DFT results

Q: What does HSE06 give for Pb6TeO6F6 (space group R-3)?
A: The calculated VBM–CBM gap is 4.00 eV.

Q: What does HSE06 give for tetragonal Li2HgSiSe4 (space group #121)?
A: The calculated VBM–CBM gap is 2.17 eV.

Q: What does r2SCAN+rVV10 give for Y3Pd7Au2 (space group Cmmm)?
A: The calculated VBM–CBM gap is 0.00 eV.

Q: What does r2SCAN+rVV10 give for Ga3Te2Se (space group Cmcm)?
A: The calculated VBM–CBM gap is 0.84 eV.
Measurements on Ga3Te2Se (alloy, C2/m) find a band gap of 1.78 eV (nanostructure, room-temperature photoluminescence).